Computed values

trigonal CaGe2 (P-3m1) by PBE+D3 (remark: doubtful: it includes the strain energy of another functional's geometry) → energy relative to the R-3m structure 14.91 meV/atom
orthorhombic Na2ScTe2F (Cmmm) by HSE03 → computed band gap 0.78 eV
TiVP2S6, sheet, -1.6% biaxial strain in its plane by DFT (PBE) (remark: doubtful) → density of states within about 0.2 eV of the Fermi level 0.328 states/eV per atom, spin polarisation near the Fermi level -99.81 %, largest spin moment on one atom 1.680 μB
Hf3Co3GeSi2 (P-6) by WC → net magnetic moment 0.02 μB/atom
orthorhombic GeSi5 (Imm2), P = 8 GPa by DFT (PBEsol) (remark: without LO-TO splitting) → highest zone-center phonon frequency 543 cm-1
monoclinic TiWNi4 (C2/m), (010) biaxial strain, ε = +2% by MACE-MPA-0 (machine-learned potential) → energy relative to the unstrained cell 8.462 meV/atom, mean in-plane stress, positive in tension 5.533 GPa
W3Pt (Pm-3m) by SevenNet-l3i5 (machine-learned potential) → bulk modulus 303 GPa
monoclinic Cu4InGa3O8 (C2/m) by DFT-LDA → lattice constant a 23.21 Å, lattice constant b 3.012 Å, lattice constant c 5.253 Å, density 6.551 g/cm³, mean distance to the nearest neighbour 1.860 Å, β of the conventional cell 102.9 °
trigonal TiYO3 (P3m1) by DFT (PBE) → net magnetic moment 0.20 μB/atom; vs expt.: TiYO3 (Pnma): net moment 0.168 μB/atom (in a field of 7 T along the easy axis, at 5 K, by SQUID magnetometry, on a single crystal)
In2GaAlO6 (P-6m2), -2% biaxial strain in the (11-20) plane by DFT (PBEsol) → mean electron effective mass 0.24 m_e
rhombohedral Mg4TeSe3 (R3m), (0001) biaxial strain, ε = -2% by DFT (PBE) → mean electron effective mass 0.19 m_e
rhombohedral Cd2SeTe (R-3m) by WC → computed band gap 0.00 eV
cubic TiAs (Fm-3m) by WC → volume 16.8 Å³/atom
hexagonal ScNbSe4 (P-6m2), (0001) biaxial strain, ε = +1.2% by DFT-LDA → density of states within about 0.2 eV of the Fermi level 1.104 states/eV per atom
trigonal GeSSe (P3m1) by r2SCAN+rVV10 (remark: doubtful) → hole mass (harmonic mean over directions) 0.523 m_e
δ-VN by DFT (PBEsol) (remark: without LO-TO splitting) → highest zone-center phonon frequency 393 cm-1